Simulation summary

[HSE03] SrMg₅P₄ (P3̄m1, trigonal), under +1.5% shear between [112̄0] and [0001]: theoretical VBM–CBM gap = 1.69 eV
[HISS] fcc Ar: theoretical VBM–CBM gap = 11.06 eV; vs expt.: band gap = 14.2 eV (exciton series limit in absorption and reflection)
[HSE06+D3] rhombohedral Bi₂Se₃, uniaxial [112̄0] strain of -0.5%: theoretical VBM–CBM gap = 0.93 eV; vs expt.: unstrained Bi2Se3 (rhombohedral, R-3m): band gap = 0.3 eV (single crystal)
[HSE06+D3] C₇H₅NO₅ (P1̄, triclinic), -0.75% (001) biaxial strain: theoretical VBM–CBM gap = 3.58 eV